CsY(SeO3)2 (Pa-3): calculated and measured properties

Volume
- experiment: 17.10 Å³/atom (298 K, diffraction)
- calculated, DFT-r2SCAN: 17.37 Å³/atom